Simulation summary

ThMn2Si2 in I4/mmm
functional: DFT-r2SCAN
volume per atom: 17.6 Å3/atom
lab value: volume = 16.97 Å³/atom (diffraction)